Simulation summary

At the DFT (PBE) level, Fe3CoB4 [Imm2] (under uniaxial strain of +1% in the [100] direction) shows a net magnetic moment μ of 0.54 μB/atom.
According to DFT (PBEsol), Cs6CoZnCl10 [I-42m] (under uniaxial strain of -0.8% in the [110] direction) has a net magnetic moment μ of 0.17 μB/atom.
At the AM05 level, NaLiMn2S4 [Pmm2] (+1% biaxial strain in the (001) plane) (remark: not the ground state) shows a net magnetic moment μ of 1.00 μB/atom.
At the DFT (r2SCAN) level, AgCrMnO4 [Cmcm] shows a net magnetic moment μ of 0.86 μB/atom.
At the PBE+U level, CuCdCrF6 [P-31c] shows a net magnetic moment μ of 0.33 μB/atom.
At the DFT (PBE) level, a sheet of ReTe2 (on the lattice of WTe2) shows a net magnetic moment μ of 0.30 μB/atom.
At the vdW-DF-cx level, TiSi2 (titanium disilicide) [Fm-3m] shows a net magnetic moment μ of 0.12 μB/atom.
According to DFT (r2SCAN), La3CeO4 [Amm2] (at 15 GPa) has a net magnetic moment μ of 0.37 μB/atom.
At the PBE+SOC level, CdMnTe2 [P4/mmm] (remark: not the ground state) shows a net magnetic moment μ of 1.20 μB/atom.
At the DFT (r2SCAN) level, Li2MnO2 [Immm] (remark: not the ground state; doubtful: the run may have ended in a false, metastable or unconverged electronic or spin state) shows a net magnetic moment μ of 0.60 μB/atom.
At the r²SCAN+rVV10 level, ScLaBiFeO6 [R3] (remark: not the ground state) shows a net magnetic moment μ of 0.50 μB/atom.
At the PW91 level, Co2Ni2Al3 [R-3m] shows a net magnetic moment μ of 0.42 μB/atom.
According to PBEsol+U, ilmenite-type manganese metastannate (at 6 GPa) has a net magnetic moment μ of 0.00 μB/atom.
At the DFT (LDA) level, CoNiSn2 [Pmm2] (under uniaxial strain of +2.4% in the [100] direction) shows a net magnetic moment μ of 0.06 μB/atom.
According to DFT (PBEsol), WCoGe [P-62m] has a net magnetic moment μ of 0.28 μB/atom.
According to PBE+U, AgCrSe2 (silver chromium diselenide) [R3m] (biaxial ε∥ = +0.5%, (0001) plane) has a net magnetic moment μ of 0.75 μB/atom. In experiments on unstrained AgCrSe2 (hexagonal delafossite-type, polar R3m), the saturation moment per atom is 0.7 μB (single crystal, in a saturating field, pulsed-field magnetization).
At the rVV10 level, WReS4 [P-6m2] (at 1 GPa) shows a net magnetic moment μ of 0.08 μB/atom.
According to DFT (PBE), NiHfO3 [R-3] (spins alternating (10-10) planes) has a net magnetic moment μ of 0.00 μB/atom.
At the DFT (PBEsol) level, FeCo3PtNi3 [P-4m2] (under uniaxial strain of +0.8% in the [001] direction) shows a net magnetic moment μ of 1.23 μB/atom.
At the PBE+U level, Na6Li2Fe5O10 [Cm] shows a net magnetic moment μ of 0.78 μB/atom.
According to DFT (PBEsol), FeSbS4 [P-6m2] has a net magnetic moment μ of 0.28 μB/atom.
At the DFT (PBEsol) level, La2FeScO6 [P4/mmm] (at 5 GPa) shows a net magnetic moment μ of 0.24 μB/atom.
According to DFT (r2SCAN), MgNiB3O7 [Cmme] has a net magnetic moment μ of 0.08 μB/atom.
At the WC level, B2 MnPd shows a net magnetic moment μ of 0.00 μB/atom.